When rhombohedral Pu₃CuNa₄S₈ (R-3m) is calculated with HSE06 hybrid DFT, the calculated band gap is 0.41 eV.

When a V₃Si/AlGaAs₂ (001) Schottky junction is calculated with r2SCAN with HSE06 band edges (remark: this method failed a lab check: a barrier's change between two contacts on one III–V crystal; this method failed a lab check: a barrier's change between two nitrides or other such compounds on Si or Ge), the electron barrier is 0.91 eV and the hole barrier is 0.83 eV.

When the point defect C_N in triclinic Ga₂₇As₂₆N (P1) (at the defect's most favorable μ limit) is calculated with r2SCAN with HSE06 band edges, the formation energy with Fermi level at valence band top (charge 0) is 0.48 eV and the formation energy with Fermi level at valence band top (charge -1) is 0.50 eV.

We ran r2SCAN+rVV10 on monoclinic AuBa₃O (C2/m) and found that its field gradient Vzz (Au) is 28.5 ×10²¹ V/m², its field gradient's asymmetry (Au) is 0.13, its quadrupole coupling size (Au) is 377 MHz and its highest NQR line (Au) is 189 MHz.

We ran r2SCAN with HSE06 band edges on W on Ta's site in Sr2NdTaO6 (P21/c) (remark: further charges may be stable) and found that its zero phonon line (hole capture at charge 0) is 4.14 eV.

We ran G₀W₀@PBE on orthorhombic Ag₂GeS₃ (Cmc2₁) (at the r²SCAN equilibrium geometry) and found that its calculated least direct gap is 1.77 eV. Experiment gives it a smallest direct gap of 2.13 eV (powder, UV-vis diffuse reflectance).

We ran r2SCAN with HSE06 band edges on the point defect As_Si in sillenite-type bismuth silicon oxide and found that its transition level below conduction band (+1/-1) is 0.56 eV.

We ran r2SCAN+rVV10 with HSE06 band edges on an Ag₃PO₄ (100) [P-43n]/Pb₂ZrTiO₆ (110) [I4mm] [perovskite (100)] junction and found that its valence offset (film less substrate) is -0.28 eV and its conduction offset (film less substrate) is -1.62 eV.

We ran r2SCAN + spin-orbit coupling on rhombohedral PtNiBa₂ (R3m) and found that its orbital moments (spins along c, Ni) is 0.074 μB, its orbital moments (spins along c, Pt) is 0.035 μB and its orbital moments (spins along a, Pt) is 0.018 μB.

We ran r2SCAN meta-GGA on Ti2Ni2RhIrGa2 (P-4m2) and found that its field gradient Vzz (Ir) is 0.73 ×10²¹ V/m², its field gradient's asymmetry (Ir) is 0.80, its quadrupole coupling size (Ir) is 14.5 MHz, its highest NQR line (Ir) is 7.98 MHz and its field gradient's asymmetry (Ga) is 0.10.

When tetragonal Ni₉FeHf₂ (P4/mmm) is calculated with r2SCAN + spin-orbit coupling, the magnetic anisotropy constant is -0.054 MJ/m³ and the magnetic anisotropy energy is -0.024 meV per magnetic atom.

We ran r2SCAN+U shifted to the HSE06 gap on monoclinic VNb₂Li₃O₆ (C2/m) and found that its direct absorption at 589 nm is 35 per μm.

We ran r2SCAN + spin-orbit coupling on trigonal TcCdCl₆ (P-31m) and found that its magnetic anisotropy constant is -0.13 MJ/m³ and its magnetic anisotropy energy is -0.17 meV per magnetic atom.

When the point defect Oᵢ in monoclinic NbCuO₃ (C2/m) (at the defect's most favorable μ limit) is calculated with r2SCAN with HSE06 band edges, the formation energy with Fermi level in mid gap is 1.05 eV.

We ran r2SCAN + spin-orbit coupling on tetragonal Al₂InAg₃Se₆ (I-4) (remark: The undoped crystal's own electrons and holes change the coefficient by 10 μV/K or more up to 10¹⁸ per cm³ at 900 K, and the second set's often at heavier doping and lower temperature too. Those values hang on the gap, and on giving electrons and holes the same relaxation time. r2SCAN usually makes a gap too narrow. HSE06 gives these bands a gap of 1.75 eV) and found that its undoped Seebeck coefficient (600 K) is -863 μV/K.

We ran r2SCAN with HSE06 band edges on the point defect C_O in orthorhombic barium tetratitanate (Pmmn) (Wyckoff site 2b, x = 0.25, y = 0.75, z = 0.16, growth conditions minimizing the defect formation energy) (remark: further charges may be stable) and found that its formation energy with Fermi level at valence band top (charge +1) is 0.99 eV.

When monoclinic PtAgF₆ (C2/m) is calculated with r2SCAN shifted to the HSE06 gap, the refractive index at 589 nm is 0.90.

We ran r2SCAN+rVV10 with HSE06 band edges on a MoTe₂ (0001) [P6₃/mmc]/AlN (0001)A [P6₃mc] junction and found that its valence offset (film less substrate) is 2.87 eV and its conduction offset (film less substrate) is -1.59 eV.

We ran r2SCAN+rVV10 on RbHg2AuCl8 (P-1) and found that its quadrupole coupling size (Hg) is 504 MHz, its highest NQR line (Hg) is 253 MHz, its field gradient Vzz (Au) is -7.86 ×10²¹ V/m², its field gradient's asymmetry (Au) is 0.26, its quadrupole coupling size (Au) is 104 MHz and its highest NQR line (Au) is 52.5 MHz.

When tetragonal Pd₆VSb (P4/mmm) is calculated with r2SCAN + spin-orbit coupling, the magnetic anisotropy constant is 0.52 MJ/m³ and the magnetic anisotropy energy is 0.40 meV per magnetic atom.

When Sb vacancy in double perovskite Ba2YSbO6 (Fm-3m) is calculated with HSE06 hybrid DFT, the transition level above valence band (+3/+2) is 1.14 eV and the transition level below conduction band (+3/+2) is 4.58 eV.

We ran r2SCAN meta-GGA on cubic Co₄TiSc (F-43m) and found that its spin wave stiffness is 577 meV Å² and its exchange stiffness is 11 pJ/m.

We ran r2SCAN meta-GGA on orthorhombic AuRb₃Si₄ (Pmmn) and found that its field gradient Vzz (Au) is -49.7 ×10²¹ V/m², its field gradient's asymmetry (Au) is 0.11, its quadrupole coupling size (Au) is 658 MHz and its highest NQR line (Au) is 329 MHz.

We ran r2SCAN meta-GGA on the 197Au Mössbauer spectrum of trigonal AuLaAs (P3m1) and found that its quadrupole splitting (Au) is 0.57 mm/s, its field gradient Vzz (Au) is 5.36 ×10²¹ V/m² and its field gradient's asymmetry (Au) is 0.00.